First-principles data

Within DFT (PBE), SnSTe (space group F-43m, #216) is found to have a unit-cell parameter a of 11.26 Å, a density of 5.184 g/cm³, a mean nearest-neighbor separation of 2.746 Å and a minimum interatomic distance of 2.617 Å.
PbAl2HfO6 (space group P-3m1, #164) was studied in hybrid DFT (HSE06), where its calculated minimum vertical band gap equals 2.838 eV.
yttrium niobate (YNbO4) (space group P2/c, #13) was studied in MACE-MPA-0+D3(BJ) (machine-learned potential), where its bulk modulus B equals 151 GPa.
SrAlSiH (space group P3m1, #156) was studied in revPBE, where its calculated bandgap energy equals 0.71 eV. Experiment gives it an optical gap of 0.63 eV (at an unstated temperature, by optical absorption).
Al3InPAs2Sb (space group Pmm2, #25) was studied in DFT (PBE), where its density equals 4.012 g/cm³, its mean nearest-neighbor separation equals 2.479 Å, its unit-cell parameter a equals 4.184 Å, its unit cell dimension b equals 8.343 Å, its lattice parameter c equals 5.907 Å and its mean In–neighbor distance (4 nearest neighbors) equals 2.633 Å.
Within HSE06@PBE, the (11-20) surface of K4ZnP2 (space group R-3m) (8.5 Å film) is found to have an ionisation energy of 3.21 eV.
The (10-10) surface of BaSr2O3 (space group P-3m1) (12.8 Å film) was studied in DFT (PBEsol), where its surface energy σ equals 1.31 J/m^2.
Within DFT (PBEsol), the (100) facet of LaRhSi3 (space group I4mm, #107) (6.4 Å film) is found to have a N(E) within ~0.2 eV of EF of 0.428 states/eV per atom.
An Al substitutional on Sn in NaAgSn (space group P63/mmc, #194) (1 in 12) was studied in DFT (PBE), where its N(E) within ~0.4 eV of EF equals 0.378 states/eV per atom.
The (001) facet of stishovite (silicon dioxide) (12.1 Å film) was studied in hybrid DFT (HSE06), where its calculated minimum vertical band gap equals 4.434 eV. As measured, bulk SiO2 (P42/mnm) has an optical gap of 8.75 eV (single crystal, 290 K, optical absorption threshold).
SnGe2SeTe2 (space group Cm, #8) was studied in PW91 (remark: doubtful: it includes the strain energy of another functional's geometry), where its formation energy from the elements equals -0.21 eV per atom.
Within PBE+D3(BJ), a sheet of AsSbI6 (space group R3, #146) (2 layers) is found to have a calculated minimum vertical band gap of 2.037 eV.
Within DFT (r2SCAN), a Hf substitutional on Ta (site 2 of 2) in TiTa3C4 (space group Pmmm, #47) (1 in 12) is found to have a substitutional energy of -0.78 eV.
The (010) facet of In2AlAs3 (space group Imm2, #44) (18.9 Å film) was studied in HSE06@PBE, where its ionisation energy equals 5.29 eV.
A neutral N-on-P antisite in Ga2NP (space group R3m) (28-atom cell) was studied in DFT (PBEsol), where its mean outward displacement of first-shell atoms from the defect site equals -0.268 Å and its largest displacement magnitude among host-lattice atoms equals 0.278 Å.
Within rev-vdW-DF2, CrPCl (space group P3m1, #156) is found to have a maximum local spin moment of 2.346 μ_B.
Within DFT (PBEsol), SrCaMg4 (space group P63mc, #186) is found to have a mixing energy relative to SrMg2 and CaMg2 in the P63/mmc structure of 1.487 meV/atom.
Within PBE+D3(BJ), the (11-20) surface of Al2PAs (space group R3m) (6.0 Å film) (remark: doubtful: it includes the strain energy of another functional's geometry) is found to have a surface energy σ of 1.07 J/m^2.
Within DFT (r2SCAN), Lu3ScOs8 (space group P3m1, #156) is found to have a N(E) within ~0.4 eV of EF of 0.851 states/eV per atom and a mixing energy relative to LuOs2 and ScOs2 in the P63/mmc structure of 1.863 meV/atom.
Within PBE+D3(BJ), BiSbI6 (space group P312) is found to have a volume per atom of 41.4 Å³/atom.
Within DFT (PBEsol), a neutral Cl-site vacancy (site 1 of 2) in Rb2CaSnCl6 (space group R3, #146) (30-atom cell) is found to have a calculated largest gap near EF of 2.275 eV and a calculated ε(lowest unoccupied) − ε(highest occupied) of 0.740 eV.
The (111) surface of fluorite-type SrCl2 (space group Fm-3m) (4.0 Å film) was studied in DFT (PBE), where its ionisation energy equals 7.24 eV.
Within PBE+D3(BJ), Sn3GeS4Se4 (space group P3m1, #156) is found to have a volume per atom of 23.2 Å³/atom.
anti-ThCr2Si2-type Ce2BiO2 was studied in DFT (PBE), where its calculated bandgap energy equals 0.00 eV.
ZnSiO3 (space group C2/m) was studied in DFT (PBEsol), where its G_VRH equals 63.92 GPa and its Hill Young's modulus EH equals 171.5 GPa.
Within PBE+D3(BJ), SeS5 (space group C2, #5) is found to have a density of 2.774 g/cm³, a mean nearest-neighbor separation of 2.105 Å, a unit-cell parameter a of 11.79 Å, a unit cell dimension b of 4.177 Å, a lattice parameter c of 7.577 Å and a lattice parameter β (conventional cell) of 129.9 degrees.
A sheet of SnPtSe4 (space group P2/c, #13) (2 layers) was studied in r2SCAN+rVV10, where its calculated bandgap energy equals 1.10 eV.
A P substitutional on S (site 6 of 8) in NbWMo2S8 (space group P1, #1) (1 in 16) was studied in PBE+D3(BJ), where its N(E) within ~0.4 eV of EF equals 0.296 states/eV per atom.
Within SevenNet-0+D3(BJ) (machine-learned potential), a neutral Sb vacancy in Al2AsSb (space group P3m1) (36-atom cell, from the pure elements) is found to have a ΔEf of 1.92 eV.
A sheet of Mo3Se4 (space group R-3m) (1 layer) was studied in PBE+D3(BJ), where its work function Φ equals 4.69 eV.
Within DFT-LDA, CdHg3Te4 (space group P-43m) (remark: doubtful) is found to have a G_VRH of 12.07 GPa, a Hill Young's modulus EH of 33.38 GPa, an isotropic Poisson ratio (VRH) of 0.383, a polycrystalline longitudinal sound velocity of 2.873 km s⁻¹, a polycrystalline shear wave velocity of 1.253 km s⁻¹ and a Debye temperature derived from elastic moduli of 131.3 K.
A P substitutional on Si (next to 3 Ge and 1 Si) in SiGe (space group Cc, #9) (16.7% P) was studied in GFN1-xTB (tight binding), where its calculated ε(lowest unoccupied) − ε(highest occupied) equals 0.000 eV.